Task: estimate the MS-B86bl result for InAl4Sb5 (Cm).
Answer: computed Eg 1.3 eV

Q: What does DD-PBE0 give for strontium oxide (SrO3) (Aea2) (at 15 GPa)?
A: The computed min. direct gap is 6.441 eV.

Q: What does DFT-r2SCAN give for Ga2AlNP2 (Imm2) (at 8 GPa)?
A: The cell parameter a is 3.554 angstrom, the b lattice parameter is 3.600 angstrom, the c-axis length is 14.69 angstrom, the mass density is 4.285 g/cm^3, the ⟨dNN⟩ is 2.119 angstrom and the shortest P nearest-neighbour distance is 2.251 angstrom.

Q: What does rVV10 give for Sn3TeSe5 (R3) (biaxially strained by -0.75% in the (0001) plane)?
A: The volume per atom is 28 Å³/atom.

Task: estimate the DFT-PBEsol result for ScTe (scandium monotelluride) (P4/nmm).
Answer: volume per atom 24 Å³/atom
Measurements on ScTe (P63/mmc) find a volume of 24.71 Å³/atom (293 K, diffraction).

Q: What does r²SCAN+D3(BJ) give for SbSeI (P63mc)?
A: The frequency of the lowest Γ-point optical mode (negative values denote imaginary frequencies) is 18.12 cm⁻¹.

Task: estimate the DD-r²SCANH result for KTaO3 (Pm-3m) (-1% uniaxial strain along [111]).
Answer: computed min. direct gap 4.806 eV
As measured, unstrained KTaO3 (Pm-3m) has a smallest direct gap of 4.15 eV (295 K, spectroscopic ellipsometry).

Task: estimate the HLE17 result for zirconium platinum lead silicide (Zr2Pt2PbSi) (R3m).
Answer: harmonic average of the effective mass of holes over crystal directions 0.484 mₑ

Task: estimate the DFT-PBEsol result for Nb2V2CN3 (P2/m).
Answer: resistivity ρ at 300 K 29 μΩ-cm

Q: What does DFT (LDA) give for SiGe (Iba2)?
A: The formation energy per atom is 0.1 eV/atom.

Q: What does r²SCAN+D3(BJ) give for TeS2 (tellurium disulfide) (P-3m1) (biaxially strained by -3% in the (0001) plane)?
A: The volume per atom is 23 Å³/atom.

Task: estimate the DFT-PBEsol result for BaAgSi2P3 (P2_1/m).
Answer: electron band mass 0.40 mₑ

Task: estimate the PET-OMat-S (machine-learned potential) result for Cu3Al intermetallic (Imm2).
Answer: frequency of the lowest Γ-point optical mode (negative values denote imaginary frequencies) 103.8 cm⁻¹

Task: estimate the PET-OMat-S (machine-learned potential) result for LiTlInNbTe4 (I222) (remark: without LO-TO splitting).
Answer: ω_max(Γ) 265 cm⁻¹

Task: estimate the DFT (LDA) result for zinc cadmium telluride (Zn2CdTe3) (Cmc2_1).
Answer: formation energy per atom -0.3 eV/atom

Task: estimate the rSCAN result for orthorhombic SrPbO3 (Pnma) (remark: doubtful: it includes the strain energy of another functional's geometry).
Answer: formation energy per atom -2.0 eV/atom
In the lab, it shows a formation enthalpy of -1.968 eV/atom (powder, 298.15 K, isoperibol solution calorimetry in 6M HCl).

Task: estimate the HISS result for TiPd2In intermetallic (Fm-3m).
Answer: second-order elastic constant C44 71.80 GPa and isotropic Poisson ratio (VRH) 0.385

Task: estimate the DFT-r2SCAN result for MoAl intermetallic (P4/mmm).
Answer: frequency of the lowest Γ-point optical mode (negative values denote imaginary frequencies) 205.0 cm⁻¹

Q: What does DFT-r2SCAN give for YCoAl2 intermetallic (Cmcm) (at the lattice parameters of YCoIn2)?
A: The ⟨dNN⟩ is 2.623 angstrom and the Al-site bond length averaged over the 12 nearest neighbours is 3.061 angstrom.

Task: estimate the DFT-HSE06 result for Ni7Hg intermetallic (Fm-3m).
Answer: computed Eg 0.0 eV

Task: estimate the DFT-PBEsol result for WPtAg (P4/nmm).
Answer: density of states within about 0.2 eV of the Fermi energy 0.403 states/eV per atom

Task: estimate the r²SCAN+D4 result for LiSrCuCl3F3 (P1) (remark: not the ground state).
Answer: magnetic moment per atom 0.2 Bohr magnetons per atom

Task: estimate the DFT (LDA) result for Y4CuIr3 intermetallic (Im-3m).
Answer: formation energy per atom -0.7 eV/atom

Task: estimate the DFT-r2SCAN result for IrSn2 intermetallic (I4/mcm) (at the lattice parameters of CoSn2).
Answer: c-axis resistivity scaling figure of merit (ρ0λ) 19.77 10⁻¹⁶ Ω m²

Q: What does DFT (LDA) give for Hf2ZrNi intermetallic (P4/mmm)?
A: The formation energy per atom is -0.2 eV/atom.

Q: What does MEAM (force field) give for NiCo (Pm-3m) (remark: without LO-TO splitting)?
A: The ω_max(Γ) is 301 cm⁻¹.

Q: What does BEEF-vdW give for KLaS2 (potassium lanthanum sulfide) (P6_3/mmc)?
A: The bulk modulus B0 is 37 GPa.

Task: estimate the TASK result for BaSrSbCl (R3m).
Answer: computed Eg 2.1 eV

Q: What does TASK give for Nb2SnS2Se4 (P3m1)?
A: The density of states within about 0.2 eV of the Fermi energy is 0.467 states/eV per atom.

Task: estimate the r²SCAN-L result for Sc2S (P4/nmm).
Answer: density of states within about 0.2 eV of the Fermi energy 0.772 states/eV per atom

Q: What does DFT-HSE06 give for Zr6C5 (C2/m)?
A: The density of states within about 0.4 eV of the Fermi energy is 0.205 states/eV per atom.

Q: What does MACE-MPA-0 (machine-learned potential) give for MgHg4STe4 (Imm2) (-3% uniaxial strain parallel to [001])?
A: The strain energy is 2.237 meV/atom and the stress along the uniaxial loading direction (positive for tension) is -0.647 GPa.